DFT results

crystal & space group & case & theory & theoretical electronic band gap [eV] & measured \\
\hline
monoclinic Ba$_2$GeSe$_4$ & P2$_1$/m & - & DFT-r2SCAN & 1.90 & - \\
tetragonal Cs$_2$UO$_4$ (cesium uranate) & I4/mmm & - & DFT-HSE06 & 3.70 & - \\
MnS2 & P63mc & -3.6% biaxial strain in the (0001) plane & PBEsol+DMFT & 0.00 & unstrained MnS2 (Pa-3): band gap 2.0 eV (approximate value quoted from Zhou et al.) \\
tetragonal Ru$_3$Pt$_2$NiAl$_2$ & P4/mmm & - & DFT-HSE06 & 0.00 & - \\
ZnS & P3m1 & - & HISS & 3.93 & ZnS (phase not stated): band gap 3.66 eV (direct, bulk) \\
TaSi3C4 & Amm2 & at 12 GPa & GFN1-xTB (tight binding) & 0.00 & - \\
monoclinic TaSn$_2$PtS$_8$ & P2/m & - & DFT (LDA) & 0.00 & - \\
AuZnInSe3 & P1 & - & DFT-HSE06 & 0.17 & - \\
orthorhombic Pb$_3$CdSSe$_3$ & Imm2 & - & rVV10 & 0.78 & - \\
Sr2ZnPAs & Cmc21 & at 4 GPa & DFT-HSE06 & 1.34 & - \\
cubic Ti$_3$PbO & Pm$\bar{3}$m & - & r2SCAN+rVV10 & 0.00 & - \\
trigonal ZrP$_2$O$_6$H$_2$ & P$\bar{3}$m1 & -1.6% equibiaxial strain in (0001) & r2SCANh & 6.11 & - \\
rhombohedral Pd$_2$Se$_3$ & R$\bar{3}$m & in the unit cell of Pd$_2$Te$_3$ & DFT-HSE06 & 0.00 & - \\
orthorhombic silicon disulfide & Ibam & -4.5% equibiaxial strain in (010) & HSE06+D3 & 3.87 & - \\
monoclinic Mg$_3$CdHgSeTe$_4$ & Cm & - & GW (G0W0@r2SCAN) & 2.30 & - \\
orthorhombic FePd$_3$ & Pmmn & all spins aligned parallel & LDA (VWN) & 0.00 & FePd3 (Pm-3m): band gap 0 eV (a metal, no gap) \\